Compound	Symmetry	System	experiment	Method	Remark	Result
KLiTa2O6	R32	at 4 GPa	-	HSE06@PBE	-	calculated smallest direct gap 4.506 eV
Ge₅Si₁₁	Pm	biaxial ε∥ = -2%, (010) plane	-	GFN1-xTB (tight binding)	-	calculated band gap 0.00 eV
AgCu₅Sn₂	Pm	biaxial ε∥ = +1%, (001) plane	-	GGA-PBEsol	-	density of states within about 0.2 eV of the Fermi level 0.270 states/eV per atom
ZnSnPAs	I2₁2₁2₁	biaxial ε∥ = -1%, (001) plane	-	GGA-PBE	-	lattice constant a 5.742 Å; lattice constant b 5.771 Å; lattice constant c 11.81 Å; density 4.923 g/cm³; mean distance to the nearest neighbour 2.459 Å; shortest distance from Zn to its first shell of neighbours 2.394 Å
O3-potassium chromium disulfide	-	biaxial ε∥ = -3.6%, (0001) plane	unstrained KCrS2 (R-3m): ordered moment 3.04 μB (powder, for Cr, neutron diffraction)	GGA-PBEsol	-	largest spin moment on one atom 2.693 μB; energy relative to the unstrained cell 23.39 meV/atom; mean in-plane stress, positive in tension -5.301 GPa
Sn₂SSe₃	P3m1	-	-	LDA (VWN)	-	density of states within about 0.2 eV of the Fermi level 0.423 states/eV per atom
LiAu₂	P3̄m1	biaxial ε∥ = +2.4%, (0001) plane	-	GGA-PBEsol	-	lowest optical phonon at the zone centre (negative if imaginary) 39.47 cm⁻¹
Ba₂ZnSb₂	Ibam	biaxial ε∥ = -0.5%, (001) plane	unstrained Ba2ZnSb2 (Ibam): volume 35.37 Å³/atom (200 K, diffraction)	GGA-PBEsol	-	volume 34.3 Å³/atom
HfTa2Nb2C5	R3m	-	-	r²SCAN	-	formation energy -0.82 eV/atom
Na₃ZrF₈	Cmcm	-	-	GGA-PBE	-	formation energy -2.94 eV/atom
CrGa₄	Immm	-	-	GGA-PBE	not the ground state	volume 18.7 Å³/atom
ZrSSe	-	freestanding sheet	-	r²SCAN	doubtful	ionization potential 5.96 eV
Zr₄GeO₁₀	R3̄m	-	-	rigid-ion Morse (force field)	-	shear modulus (Hill average) 137.0 GPa; Young's modulus (Hill average) 355.9 GPa; elastic constant C11 451.2 GPa; elastic constant C12 188.4 GPa; elastic constant C13 234.6 GPa; elastic constant C33 441.0 GPa
CuBiOTe	P4/nmm	biaxial ε∥ = +1%, (001) plane	-	MS2	-	energy relative to the unstrained cell 1.562 meV/atom; mean in-plane stress, positive in tension 1.270 GPa
manganese monoselenide (MnSe)	P6₃/mmc	biaxial ε∥ = +3.6%, (112̄0) plane	unstrained MnSe (NaCl type, Fm-3m): band gap 2.5 eV	GGA-PBEsol	not the ground state	calculated band gap 0.00 eV
K₅SnAs₃	P2₁/c	biaxial ε∥ = +1%, (001) plane	-	GGA-PBEsol	-	longest distance from As to its first shell of neighbours 2.728 Å